Computed values

Crystal; Symmetry; measured; Functional; Theoretical band gap [eV]
PtS; P42/m; PtS (P42/mmc): optical gap 1.4 eV (at an unstated temperature, by diffuse reflectance); HSE06 hybrid DFT; 1.28
realgar (As4S4); -; band gap 2.4 eV (α-realgar); HSE06 hybrid DFT; 2.26
SrO2; Cmce; -; HSE06 hybrid DFT; 5.36
Sc2O3; C2/m; Sc2O3 (Ia-3): band gap 5.7 eV; r²SCAN0; 6.73
MgHg3S4; I-42m; -; HSE06 hybrid DFT; 1.37
MgTe3; Cmcm; -; HSEsol; 0.00
NaSnP; P63mc; optical gap 0.95 eV (from a Tauc plot for an indirect gap, at an unstated temperature, by diffuse reflectance); r²SCAN+rVV10; 0.84
Ta2O5; C2; Ta2O5 (phase not stated): band gap 4.2 eV (300 K); HSE06 hybrid DFT; 3.80
LaAgTi2O6; R32; -; DD-r²SCANH with spin-orbit coupling; 3.01
LaN; F-43m; -; HSE06 hybrid DFT; 2.18
SbSiTe3; R-3; band gap 0.6 eV (powder, optical absorption edge); HSE06+D3; 0.71
Mo2N; I41/amd; Mo2N (phase not stated): band gap 0 eV (a metal, no gap); r2SCAN meta-GGA; 0.00
CsLi3Mg3Bi2Se2; I-4m2; -; r²SCAN+rVV10; 1.39
Cu2HgSiTe4; Pmn21; -; HSE06 hybrid DFT; 0.93
hexagonal W2N3; -; -; rev-vdW-DF2; 0.00
CdZn3(CN2)4; C2; -; HSE06 hybrid DFT; 4.42